{"formula": "CsLiH4SO5", "sg": "No. 8", "xc": "PBE", "calculated band gap [eV]": 4.5}
{"formula": "NaLiCrO4", "sg": "Cmcm", "xc": "PBEsol", "calculated band gap [eV]": 2.6}
{"formula": "Ga2AlN3", "sg": "P3m1", "lab value": "Ga2AlN3 (alloy, P63mc): band gap 4.09 eV (film, photoluminescence peak)", "xc": "B3LYP", "calculated band gap [eV]": 4.3}
{"formula": "Mg2ZnO3", "sg": "No. 139", "case": "[001]–[110] shear strain: +4.5%", "xc": "HSE06@PBE", "calculated band gap [eV]": 4.3}
{"formula": "K3Au3Sb2", "sg": "No. 166", "xc": "HSE06@PBE", "calculated band gap [eV]": 1.6}
{"formula": "CaNS3", "sg": "R-3", "xc": "PBE+D3(BJ)", "calculated band gap [eV]": 0.0}
{"formula": "CoNi2Sn6", "sg": "No. 139", "case": "-0.8% (001) biaxial strain", "xc": "PBEsol", "calculated band gap [eV]": 0.0}
{"formula": "diamond cubic Si", "sg": "Fd-3m", "lab value": "band gap 1.1 eV (bulk)", "xc": "GW (G0W0 from LDA)", "calculated band gap [eV]": 1.2}
{"formula": "CoBr2", "case": "two-dimensional (2D) nanosheet", "xc": "revPBE", "calculated band gap [eV]": 0.2}
{"formula": "SnPtS4", "sg": "No. 10", "case": "+2% equibiaxial strain in (100), other strain components zero", "xc": "GW (G0W0 from PBE)", "calculated band gap [eV]": 1.5}
{"formula": "SnSi2O6", "sg": "No. 21", "xc": "PBE", "calculated band gap [eV]": 3.2}
{"formula": "MoSSe", "sg": "No. 187", "case": "[1-100]–[0001] shear strain: +2.25%", "lab value": "MoSSe (P3m1): optical gap 1.68 eV (film, 1 layer, photoluminescence)", "xc": "PBE", "calculated band gap [eV]": 0.7}
{"formula": "Sb2Se2Te", "case": "sheet, +4.5% biaxial strain in its plane", "xc": "HSE06@PBE", "calculated band gap [eV]": 0.7}
{"formula": "polar orthorhombic ZrO2", "lab value": "ZrO2 (phase not stated): band gap 5.8 eV", "xc": "RPBE", "calculated band gap [eV]": 3.9}
{"formula": "RuCoSi2", "sg": "No. 123", "xc": "LDA", "calculated band gap [eV]": 0.0}
{"formula": "WMoO4", "sg": "No. 8", "case": "external pressure of 2 GPa", "xc": "PBEsol", "calculated band gap [eV]": 0.8}
{"formula": "Sn2Pb3Si3", "sg": "P3m1", "xc": "LDA", "calculated band gap [eV]": 0.0}
{"formula": "zinc-blende AlP", "sg": "F-43m", "case": "+1.6% biaxial strain in the (001) plane, other dimensions held", "lab value": "unstrained AlP (F-43m): band gap 2.45 eV (300 K, indirect)", "xc": "PBEsol+D3(BJ)", "calculated band gap [eV]": 1.4}
{"formula": "CuAu", "sg": "No. 221", "xc": "PBE+D3(BJ)+SOC", "calculated band gap [eV]": 0.0}
{"formula": "Sb2Ga3AlP6", "sg": "P1", "xc": "r2SCAN", "calculated band gap [eV]": 0.2}
{"formula": "Al13Os4", "sg": "No. 12", "case": "+0.75% [100] uniaxial strain", "lab value": "unstrained Al13Os4 (C2/m): band gap 0 eV (a metal, no gap)", "xc": "PBE", "calculated band gap [eV]": 0.0}
{"formula": "InGaSe2", "case": "two-dimensional (2D) nanosheet", "xc": "HSE06@PBE", "calculated band gap [eV]": 2.4}
{"formula": "GaAlN2", "sg": "No. 26", "case": "-2% [010] uniaxial strain", "xc": "HSE06", "calculated band gap [eV]": 4.4}
{"formula": "Ag2TiMoO6", "sg": "No. 123", "xc": "PBE", "calculated band gap [eV]": 0.0}
{"formula": "VHfCN", "sg": "No. 123", "case": "-2% (001) biaxial strain", "xc": "PBE", "calculated band gap [eV]": 0.0}
{"formula": "InGa2AlO6", "sg": "No. 146", "xc": "HSE06@PBE", "calculated band gap [eV]": 4.0}
{"formula": "Zr2TiC", "sg": "No. 194", "case": "+0.8% (0001) biaxial strain", "xc": "LDA", "calculated band gap [eV]": 0.0}
{"formula": "GaAlInB5N8", "sg": "No. 6", "xc": "HSE06@PBE", "calculated band gap [eV]": 4.0}
{"formula": "NaAs", "sg": "No. 19", "xc": "TPSS", "remark": "doubtful: the cell may not be fully relaxed", "calculated band gap [eV]": 0.7}
{"formula": "ZrSn3Se8", "sg": "No. 164", "xc": "HSE06", "calculated band gap [eV]": 0.9}
{"formula": "YbH2", "sg": "Pnma", "case": "+2% uniaxial strain along [100], other dimensions held", "xc": "HSE06", "remark": "4f levels left out", "calculated band gap [eV]": 4.0}
{"formula": "Ga2Al2P3As", "sg": "No. 38", "case": "[010] axis strained by +2.4%, remaining dimensions unchanged", "xc": "LDA", "calculated band gap [eV]": 1.2}